We ran PBEsol on Ta2RuCu (space group I4/mmm) and found that its V/N is 15.0 Å³/atom.
When rock-salt SrSe (space group Fm-3m) (-2.4% uniaxial strain along [110]) is calculated with PBEsol, the V/N is 29.4 Å³/atom. When unstrained SrSe (Fm-3m) is measured, the volume is 30.23 Å³/atom (diffraction).
When zinc-blende BeS (space group F-43m) is calculated with PET-OMat-S (machine-learned potential), the V/N is 14.5 Å³/atom.
When hcp Mg (space group P63/mmc) is calculated with PBE, the V/N is 22.8 Å³/atom. Measurements on it find a volume of 23.24 Å³/atom (diffraction).
When antifluorite Li2S (space group Fm-3m) is calculated with PET-OMat-S (machine-learned potential), the V/N is 15.4 Å³/atom. Experimentally, it has a volume of 15.62 Å³/atom (diffraction).
We ran r²SCAN on A15 Nb3Ir and found that its V/N is 17.1 Å³/atom. When it is measured, the volume is 16.89 Å³/atom (diffraction).
We ran PBEsol on Au and found that its V/N is 17.0 Å³/atom. In the lab, it shows a volume of 16.88 Å³/atom (293 K, diffraction).
We ran PET-OMat-S (machine-learned potential) on BaAlGe (space group I41md) and found that its V/N is 28.5 Å³/atom.